When AgCrZrTe4 (P2/m) is calculated with DFT (PBEsol), the largest local spin magnetic moment μ_spin is 3.022 μB.
When monoclinic indium aluminum arsenide (In3AlAs4) (Cm, no. 8) (Cm ordering, 46% unlike pairs) is calculated with LAK (remark: doubtful: it includes the strain energy of another functional's geometry), the energy relative to the Cm ordering with 42% unlike pairs is -4.399 meV atom⁻¹.
When cubic vanadium selenide (VSe) (Fm-3m, no. 225) (initial structure: rock salt) is calculated with PET-OMat-S (machine-learned potential) (remark: not the ground state), the volume is 19.1 Å³/atom. Experiment gives VSe (P63/mmc) a volume of 16.59 Å³/atom (diffraction).
We ran B3LYP on trigonal Al2BN3 (P3m1, no. 156) and found that its calculated minimum direct energy gap is 6.443 eV.